formula  symmetry  case  functional  remark  result  expt.
BiAs<sub>5</sub>Se<sub>2</sub>Te<sub>7</sub>  -  2D slab  DFT (PBEsol)  doubtful  IP 5.01 eV  -
Rb<sub>2</sub>PtC<sub>2</sub>  P-3m1, No. 164  -  r2SCAN+rVV10  -  V/N 25.7 Å³/atom  volume 26.08 Å³/atom (diffraction)
LiNbSe3  R-3c  -  DFT (PBE)  doubtful: it includes the strain energy of another functional's geometry  E<sub>f</sub> -0.72 eV atom⁻¹  -
ZnCl<sub>2</sub>  C2/m, No. 12  -  r2SCAN0  -  calculated E<sub>gap</sub> 6.87 eV  -
Li<sub>2</sub>TaVO<sub>6</sub>  P4/m, No. 83  -  MS2  -  V/N 10.4 Å³/atom  -
GeHfCSn  P3m1, No. 156  -  DFT (PBEsol)  -  crystal density 8.255 g/cm3; mean nearest-neighbour distance 2.246 angstrom; cell parameter a 3.391 angstrom; lattice parameter c 7.714 angstrom; mean first-shell distance ⟨R⟩ for the Hf site 2.091 angstrom  -
Ta<sub>2</sub>VCN<sub>2</sub>  Pm, No. 6  -  MACE-MPA-0 (machine-learned potential)  -  compression modulus 215 GPa  -
CdS  P6<sub>3</sub>mc, No. 186  under 12 GPa  DFT (PBEsol)  -  cell parameter a 3.924 angstrom; lattice parameter c 12.84 angstrom; crystal density 5.606 g/cm3; mean nearest-neighbour distance 2.404 angstrom; mean distance between the cadmium site and the 4 closest atoms 2.404 angstrom  CdS (greenockite, P63mc) at ambient pressure: density 4.819 g/cm³